{"compound": "K2Mn3Fe2O10", "space_group": "C2/m", "method": "r2SCAN+U", "calculated band-gap energy [eV]": 1.94}
{"compound": "W7N", "space_group": "I4/m", "method": "r²SCAN", "calculated band-gap energy [eV]": 0.00}
{"compound": "Ti2O3", "space_group": "Pbca", "method": "r2SCAN+U", "calculated band-gap energy [eV]": 1.23, "expt.": "Ti2O3 (corundum, R-3c): band gap 0.2 eV (298 K)"}
{"compound": "WMoS4", "space_group": "P-6", "method": "HSE", "calculated band-gap energy [eV]": 1.48, "expt.": "WMoS4 (alloy, P63/mmc): band gap 1.4 eV (photoluminescence at ambient conditions)"}